First-principles data

Task: estimate the r²SCAN result for PtCu6Zn2 in C2/m.
Answer: C46 2.3 GPa

Task: estimate the r²SCAN result for Ru2WAl in Fm-3m.
Answer: N(EF) 0.85 per eV per atom

Q: What does r²SCAN give for Ba2Zn3Al in Fmmm?
A: The unscreened Drude plasma energy is 3.53 eV, the minimum Drude plasma frequency over polarization directions is 2.42 eV, the lowest plasmon energy is 9.35 eV, the negative of the ratio of the real to the imaginary part of the permittivity at 633 nm is 1.1, the solar absorptance of an opaque sample is 38 % and the fraction of daylight transmitted by a 10-nm-thick film is 52 %.

Task: estimate the r²SCAN result for Sc4HfN4 in R-3m.
Answer: R at λ = 450 nm 11 %, R at λ = 550 nm 36 %, R at λ = 633 nm 59 % and R at λ = 650 nm 63 %

Task: estimate the r2SCAN+U shifted to the HSE06 gap result for Ba4Co3NbO12 in No. 1.
Answer: long-wavelength index of refraction 2.35, high-frequency dielectric constant ε∞ 5.54, optical constant n at 589 nm 2.52, zero-frequency electronic birefringence Δn(0) 0.132, birefringence at 589 nm 0.189 and absorption threshold for vertical transitions at α = 1 μm⁻¹ 2.53 eV

Q: What does r2SCAN+rVV10 give for MnTa2S6 in No. 2?
A: The C45 is -0.1 GPa, the C46 is 0.1 GPa and the C56 is -12.3 GPa.

Task: estimate the r²SCAN result for Zr5Pd3 in No. 47.
Answer: Zr 4d PDOS at EF (states/eV/Zr atom) 0.89 and Pd 4d PDOS at EF (states/eV/Pd atom) 0.28

Task: estimate the r²SCAN result for PtSn4-type IrSn4.
Answer: average volume per atom 23 Å³ per atom
Experimentally, IrSn4 (I41/acd) has a volume of 22.66 Å³/atom (diffraction).